PET-MAD-S 1.6 (machine-learned potential) run on AuAlAsI in R3m, -0.8% biaxial strain in the (0001) plane finished: strain energy = 1.120 meV per atom, average in-plane stress (tensile positive) = -0.817 GPa
DFT (LDA) run on orthorhombic Ni5PtFeMn in No. 71 finished: net spin moment = 1.18 μB per atom
DFT-PBEsol run on orthorhombic ordered CsPbCl1.5I0.5Br in No. 25, (001) in-plane biaxial strain of +2%, no out-of-plane cell relaxation finished: computed band-gap energy = 1.56 eV
DFT-PBE run on MoSSe, sheet, +0.5% biaxial strain in its plane (remark: without LO-TO splitting) finished: highest phonon wavenumber at q = 0 (without LO–TO splitting) = 427 cm-1
DFT-r2SCAN run on Y3Au4 in R-3 finished: density of states N(E) averaged over approximately E_F ± 0.4 eV = 0.568 states/eV per atom
DFT-PBE run on W3Mo4 in Fmmm, -1.6% biaxial strain in the (001) plane finished: unit-cell parameter a = 3.122 Å, b-axis length = 4.417 Å, length of lattice vector c = 31.84 Å, ρ = 14.15 g/cc, average nearest-neighbour interatomic distance = 2.705 Å, minimum distance from W to its nearest neighbors = 2.705 Å
DFT-PBEsol run on tetragonal Ru2PbSrO6 in No. 121 finished: net spin moment = 0.30 μB per atom
DFT-PBE run on monoclinic ordered NiSi0.25Ge0.75 in No. 6 finished: volume per atom = 13.3 Å³ per atom
PBEsol+D3(BJ)-ATM run on Ti2CSe2 in I4/mmm, at 6 GPa finished: computed band-gap energy = 0.00 eV
rSCAN run on monoclinic ordered Sn0.5Ge0.5 in No. 12, (010) in-plane biaxial strain of +4.5% (remark: doubtful) finished: Fermi velocity averaged over the Fermi surface = 9.876 10⁵ m/s
DFT (LDA) run on cubic LiI in No. 225 finished: harmonic average of the effective mass of holes over crystal directions = 0.717 mₑ
rev-vdW-DF2 run on Sn3SeO6 in P-1, -1.6% biaxial strain in the (001) plane finished: unit-cell parameter a = 5.527 Å, b-axis length = 7.119 Å, length of lattice vector c = 8.423 Å, ρ = 5.455 g/cc, average nearest-neighbour interatomic distance = 1.935 Å, minimum distance from Sn to its nearest neighbors = 2.158 Å
DFT-PBE run on Sr7CaTi8O24 in Pm-3m (remark: doubtful) finished: harmonic average of the effective mass of holes over crystal directions = 1.160 mₑ
DFT-PBEsol run on rhombohedral Ti2BiLiO6 in No. 146 finished: harmonic average of the effective mass of holes over crystal directions = 1.952 mₑ
DFT-PBEsol run on orthorhombic ordered Cd0.8Hg0.2S in No. 44, (001) in-plane biaxial strain of +3% (remark: without LO-TO splitting) finished: highest phonon wavenumber at q = 0 (without LO–TO splitting) = 285 cm-1
DFT-PBE run on In4SbBi3 in Amm2, +1.6% uniaxial strain along [010] finished: density of states N(E) averaged over approximately E_F ± 0.2 eV = 0.304 states/eV per atom
DFT-r2SCAN run on face-centered cubic Pt finished: elastic modulus C44 = 60.44 GPa; vs observed: C44 = 76.5 GPa (fcc)
DFT-r2SCAN run on cubic Ag in No. 225, uniaxial [001] strain of -1% finished: computed band-gap energy = 0.00 eV; vs observed: unstrained Ag (Fm-3m): band gap = 0 eV (a metal, no gap)
rev-vdW-DF2 run on orthorhombic PdSeS in No. 29, (001) in-plane biaxial strain of +1.6% (remark: doubtful) finished: length of lattice vector c = 7.050 Å
TPSS run on trigonal SnHfSSe3 in No. 156, (0001) in-plane biaxial strain of -1% (remark: doubtful: the gap is so narrow that the bands may be inverted) finished: CBM effective mass = 0.37 mₑ
SevenNet-0 (machine-learned potential) run on hexagonal Sn3CuHf5 in No. 193, (0001) in-plane biaxial strain of -1% finished: strain energy = 2.539 meV per atom, average in-plane stress (tensile positive) = -1.992 GPa
DFT (LDA) run on ZnTe in R3m finished: volume per atom = 27.8 Å³ per atom; vs observed: ZnTe (F-43m): volume = 28.22 Å³/atom (diffraction)
DFT-PBEsol run on orthorhombic ordered InP0.25As0.5Sb0.25 in No. 25, (001) in-plane biaxial strain of +1.2% finished: strain energy = 1.782 meV per atom, average in-plane stress (tensile positive) = 0.823 GPa
DFT-PBE run on cubic SnZrSr2O6 in No. 225 (remark: doubtful: it includes the strain energy of another functional's geometry) finished: formation energy per atom = -2.74 eV atom⁻¹
DFT-PBE run on lacunar spinel AlV4S8 in No. 216, applied [001]–[110] shear of +2.25% finished: net spin moment = 0.38 μB per atom
r2SCAN+rVV10 run on tetragonal Hg2MnS3 in No. 119 finished: net spin moment = 0.00 μB per atom
DFT-PBE run on rhombohedral ordered K0.5Li0.5NbO3 in No. 155 finished: computed band-gap energy = 1.99 eV
DFT (LDA) run on trigonal PtSn2S5Se in No. 156, uniaxial [0001] strain of -1% (remark: doubtful: the gap is so narrow that the bands may be inverted) finished: CBM effective mass = 0.34 mₑ
DFT (LDA) run on monoclinic ordered TiGe0.5Si1.5 in No. 13, (001) in-plane biaxial strain of +2% finished: density of states N(E) averaged over approximately E_F ± 0.4 eV = 0.355 states/eV per atom
GFN1-xTB (tight binding) run on hexagonal MoTi4N3 in No. 194 finished: Voigt–Reuss–Hill shear modulus = 69.55 GPa, Hill Young's modulus E_H = 185.9 GPa, elastic modulus C11 = 274.5 GPa, elastic modulus C12 = 151.1 GPa, elastic modulus C13 = 129.8 GPa, elastic modulus C33 = 337.1 GPa
PW91 run on tetragonal Ti4O5 in No. 87, 6 GPa finished: density of states N(E) averaged over approximately E_F ± 0.2 eV = 0.427 states/eV per atom
DFT-PBEsol run on MoNbS4, two-dimensional crystal, +1.5% in-plane uniaxial strain perpendicular to the shortest lattice vector, other dimensions fixed finished: density of states N(E) averaged over approximately E_F ± 0.2 eV = 0.467 states/eV per atom, strain energy = 2.325 meV per atom, 2D uniaxial stress σ (positive in tension) = 1.775 N/m